Computed values

KMg4SbBi2 (P4/mmm), ε_[001] = +2.4%, uniaxial by DFT (r2SCAN) → total energy per atom referenced to zero strain 1.881 meV/atom, applied uniaxial stress (σ > 0 for tension) 0.779 GPa
ZrSiC2 (Pmn21) by r2SCAN+SOC → density of states N(E) averaged over approximately EF ± 0.2 eV 0.166 states/eV per atom
1T-PtTe2 by DFT (r2SCAN) → V/N 26.1 Å3/atom; vs lab value: volume = 24.43 Å³/atom (diffraction)
WGe2 (I4/mmm), ε_[110] = +1%, uniaxial by optB88-vdW → lowest zone-centre optic mode frequency (negative when imaginary) 142.9 cm^-1
ordered Cd0.4Mg0.4Zn0.2Se (R3m) by mBEEF → calculated smallest direct gap 1.780 eV
RbY2InS4 (P-6m2), (11-20) in-plane biaxial strain of +2%, no out-of-plane cell relaxation by DFT (r2SCAN) → average nearest-neighbour interatomic distance 2.912 Å, d_min(Y–first shell) 2.774 Å, d_max from Y to its first coordination shell 2.795 Å
Hf2AlN (R-3m) by MS-B86bl → density of states N(E) averaged over approximately EF ± 0.2 eV 0.330 states/eV per atom, mean Fermi speed 5.328 10⁵ m/s
ordered CuInS1.5Te0.5 (C2), [100], [010] shear strain component = +1.2% by M05-2X → calculated band-gap energy 3.57 eV
Ag2TiF6 (P-31m) by TASK (remark: doubtful) → directional harmonic mean hole mass ⟨1/mh*⟩⁻¹ 7.050 m₀
InAu2Sb (Pm), ε_[010] = +1.5%, uniaxial by HSEsol+SOC (remark: doubtful: it relaxed to a cell whose proportions differ from the given one's by over 8%) → calculated band-gap energy 0.00 eV
RuCuAl2 (Cmme) by DFT (LDA) → density of states N(E) averaged over approximately EF ± 0.2 eV 0.464 states/eV per atom
ordered Cd0.25Hg0.25Zn0.5Te (P-42m) by DFT (r2SCAN) → lowest zone-centre optic mode frequency (negative when imaginary) 28.32 cm^-1